Zr3Ni8Al in Cm by r²SCAN → unit-cell parameter a 8.362 Å, cell parameter along the b axis 4.829 Å, c 8.371 Å
ScHf4N4 in I4/m by BLYP → electronic density of states near the Fermi level (within about 0.2 eV) 0.339 states/eV per atom
hcp Ca in P6₃/mmc by PET-OMAD-S (machine-learned potential) → cell volume per atom 40.6 Å^3/atom [expt.: Ca (Fm-3m): volume = 43.34 Å³/atom (diffraction)]
K₂Al₂SeSTe₂ in C2 by r2SCAN+D3(BJ) (remark: doubtful: it includes the strain energy of another functional's geometry) → enthalpy of mixing ΔH_mix from the I212121 end members KAlSTe and KAlSeTe -1.178 meV per atom
Zr2InSn in P4/mmm by r2SCAN+SOC → electronic density of states near the Fermi level (within about 0.4 eV) 0.502 states/eV per atom
CaY8 in I4/mmm by r²SCAN → electronic density of states near the Fermi level (within about 0.2 eV) 1.743 states/eV per atom
PbSbO₂I in Cmcm by HSE06 → unit-cell parameter a 5.787 Å, cell parameter along the b axis 13.83 Å, c 5.542 Å, crystal density 7.306 g/cm3, average nearest-neighbor distance 2.456 Å, minimum distance between any two atoms 2.109 Å
intermetallic MgNbCo₂ in Fm3̄m by SevenNet-0 (machine-learned potential) → compression modulus 171 GPa